Simulation summary

According to HSE, thallium zinc fluoride (Tl₂ZnF₄) in No. 139 has a formation energy of -2.09 eV per atom.

At the GGA-PBEsol level, SrCuPF in No. 129 shows a density of 5.01 g/cm³ and a states at Fermi level of 0.33 per eV per atom.

At the r²SCAN level, hafnium niobium hydride (Hf₂Nb₃H₃) in No. 129 shows a spin polarisation of the current, negative for the minority spin of 0.0 %, a lowest plasma frequency of any direction of 2.12 eV, a highest plasma frequency of any direction of 6.02 eV, a resistivity times mean free path of 8.7 10⁻¹⁶ Ω m², a resistivity times mean free path, along the best axis of 6.2 10⁻¹⁶ Ω m² and a resistivity times mean free path, along the worst axis of 45.7 10⁻¹⁶ Ω m².

According to r²SCAN, LiSrPb intermetallic in No. 187 has a magnetic moment of 0.00 μB per atom.

According to r²SCAN, La2Cu3Hg6Cd8 in R-3m has a density of 10.61 g/cm³, a cohesive energy of 1.81 eV/atom and a states at Fermi level of 0.403 per eV per atom.

At the r²SCAN level, Na4Al3Si3O12(NO3) in Ccc2 shows a density of 2.37 g/cm³, an energy above competing phases of -8 meV/atom and a cohesive energy of 5.55 eV/atom.

At the r²SCAN level, cobalt fluoride (CoF₃) in No. 167 shows a volume of 12.0 Å³ per atom. Measurements on CoF3 (R-3c) find a volume of 12.09 Å³/atom (diffraction).

At the GGA-PBE level, TiTaOs₂ intermetallic in No. 225 shows a volume of 15.5 Å³ per atom.

According to r2SCANh, Ba3BiP in P-6m2 has a calculated band gap of 1.17 eV.

At the GGA-PBEsol level, lithium strontium tin sulfide (Li₂SrSnS₄) in No. 121 shows a density of 3.34 g/cm³. Experiment gives Li2SrSnS4 (I-42m) a density of 3.296 g/cm³ (tetragonal, calculated from X-ray cell).

According to PET-OMAD, anharmonic (SCPH), on a structure that the potential relaxed and DFT didn't, AgPb3BiTe5 in Cm (temperature: 600) has a lowest static frequency in the superlattice at 600 K by SCPH in a learned potential of -26 cm⁻¹, a static frequency of the softest mode that doubles the cell at 600 K by SCPH in a learned potential of -26 cm⁻¹, a static frequency of the lowest optical mode at Γ at 600 K by SCPH in a learned potential of -26 cm⁻¹, a static frequency of the lowest optical mode at Γ, if it's polar, at 600 K by SCPH in a learned potential of -26 cm⁻¹, an anharmonicity σ at 600 K by SCPH in a learned potential of 0.56 and a volume at 600 K by SCPH in a learned potential of 32.44 Å³ per atom.

At the r2SCAN+rVV10 level, B1 ScSb shows a density of 5.50 g/cm³, an energy above competing phases of -198 meV/atom, a cohesive energy of 4.64 eV/atom and a states at Fermi level of 0.15 per eV per atom. Measurements on it find a cohesive energy of 774 kJ/mol (heats of formation).

At the Boltzmann equation in r2SCAN level, Sc₂GaO₃(BO₃) in No. 11 (temperature: 300) shows a mean lattice thermal conductivity at 300 K by the Boltzmann equation in r2SCAN of 12.09 W/(m K).

According to vdW-DF3-opt2, Cu₂SeS in No. 187 has a formation energy of -0.16 eV per atom.

At the r2SCAN+rVV10 level, BiTeCl in No. 62 shows a density of 6.94 g/cm³, an energy above competing phases of 24 meV/atom and a cohesive energy of 2.81 eV/atom.

At the a switching path level, Sn3F8 in P21/c shows an ideal switching field of 0.0 MV/cm.

At the r²SCAN level, vanadium phosphide (V₁₂P₇) in No. 174 shows a density of 5.75 g/cm³, an energy above competing phases of -16 meV/atom, a cohesive energy of 5.11 eV/atom and a states at Fermi level of 0.49 per eV per atom. As measured, V12P7 (anti-Th7S12 type, P63/m) has a density of 5.6 g/cm³ (X-ray diffraction).

At the HSE level, ThOS in No. 129 shows a volume of 17.6 Å³ per atom. Measurements on it find a volume of 17.66 Å³/atom (diffraction).

At the HSE level, Hg2Sb4O5Br4 in C2 shows a calculated band gap of 3.15 eV.

According to r²SCAN, barium lanthanum silver telluride (BaLaAgTe₃) in No. 63 has a calculated band gap of 1.37 eV.

At the HSE06+D3 level, Ba3N2O2(OH)4 in P-1 shows a volume of 13.3 Å³ per atom.

According to r2SCAN, of the electrons alone, at long wavelengths, lead zirconium sulfide (Pb₂ZrS₄) in No. 139 has a birefringence of 0.235 and a refractive index of 3.266.

At the r²SCAN level, TiO(SeO₄) in No. 14 shows a magnetic moment of 0.00 μB per atom.

At the r2SCAN+rVV10 level, thallium barium iodide (Tl₂Ba₃I₈) in No. 62 shows a magnetic moment of 0.00 μB per atom.

According to r2SCAN+rVV10, SnIF in No. 62 has a volume of 26.9 Å³ per atom.

According to GGA-PBEsol, Sr₄As₂O in No. 139 has a formation energy of -1.65 eV per atom.

According to HSE, Pd₂GeSiSe₂ in No. 7 has a calculated band gap of 0.24 eV.

According to the Bethe-Salpeter equation (on r2SCAN's bands), Na2SnO2 in P21/c has a binding energy of the lowest singlet exciton by the Bethe-Salpeter equation of 0.593 eV, a height of the first bright exciton above the lowest singlet of 0.000 meV, a separation of the lowest singlet from the first that isn't dark of 0.000 meV, a total oscillator strength of the first bright exciton of 3.23 per nm³, a best-polarised oscillator strength of the first bright exciton of 9.7 per nm³ and a height of the lowest singlet exciton above the lowest triplet of 345.0 meV.

According to Boltzmann equation in r2SCAN+rVV10, with Zr's mass set to 118.7, ZrSnSe₂S₂ in No. 164 (temperature: 300, mass of: Zr, mass: 118.7) has a mean lattice thermal conductivity at 300 K by the Boltzmann equation in r2SCAN, with one element's mass changed of 8.25 W/(m K), a lattice thermal conductivity in its best direction at 300 K by the Boltzmann equation in r2SCAN, with one element's mass changed of 11.84 W/(m K), a lattice thermal conductivity in its worst direction at 300 K by the Boltzmann equation in r2SCAN, with one element's mass changed of 1.07 W/(m K), a ratio of the best direction's lattice thermal conductivity to the worst's at 300 K by the Boltzmann equation in r2SCAN, with one element's mass changed of 11.03, a mean lattice thermal conductivity with one isotope of each element at 300 K by the Boltzmann equation in r2SCAN, with one element's mass changed of 8.42 W/(m K) and a mean width of the phonons, as a share of their frequency, at 300 K by the Boltzmann equation in r2SCAN, with one element's mass changed of 2.9 %.

According to r²SCAN, Ca₂ZnGa₂ intermetallic in No. 63 has a calculated band gap of 0.00 eV.

According to r2SCAN+rVV10, SnP₂S₆ in No. 43 has a formation energy of -0.34 eV per atom.

According to GGA-PBEsol, Zr₂CN in No. 123 has a phonon-limited resistivity at 300 K of 13.1 μΩ cm.